## Hf2CSb2 in P-3m1
r2SCAN+rVV10 results
atomic volume: 20.8 Å³ per atom

## TiVB$_{2}$P in P3m1
r²SCAN results
atomic volume: 10.4 Å³ per atom

## K2Ti(BO3)2 in R-3m
r²SCAN results
atomic volume: 11.8 Å³ per atom

## Ba2FeAuO5 in Pmmm
r²SCAN results
atomic volume: 14.5 Å³ per atom

## Pb$_{4}$SnSe$_{5}$ in I4/m
r2SCAN+rVV10 results
atomic volume: 28.5 Å³ per atom

## CaIrH6 in R3m
r²SCAN results
atomic volume: 11.2 Å³ per atom

## Hg2W2O7 in P-1
r²SCAN results
atomic volume: 16.5 Å³ per atom

## SrPo$_{6}$Te$_{2}$ in P4/nmm
r²SCAN results
atomic volume: 37.2 Å³ per atom

## Ag2BeCl6 in C2
r2SCAN+rVV10 results
atomic volume: 21.7 Å³ per atom

## LiCaCl$_{3}$ in R3c
r²SCAN results
atomic volume: 23.4 Å³ per atom

## HgF$_{2}$ in Fm$\bar{3}$m
r²SCAN results
atomic volume: 14.3 Å³ per atom
lab value: volume = 14.17 Å³/atom (diffraction)

## Cs$_{2}$AlBS$_{4}$ in P$\bar{1}$
r²SCAN results
atomic volume: 32.4 Å³ per atom

## FeScGa$_{2}$O$_{6}$ in R3
r2SCAN+U results
atomic volume: 10.3 Å³ per atom

## NaOs$_{2}$Si$_{2}$ in I4/mmm
r²SCAN results
atomic volume: 16.4 Å³ per atom

## LiIr in P$\bar{6}$m2
GGA-PBEsol results
atomic volume: 13.1 Å³ per atom
lab value: volume = 13.36 Å³/atom (diffraction)

## KLiHgS2 in P3m1
r²SCAN results
atomic volume: 23.5 Å³ per atom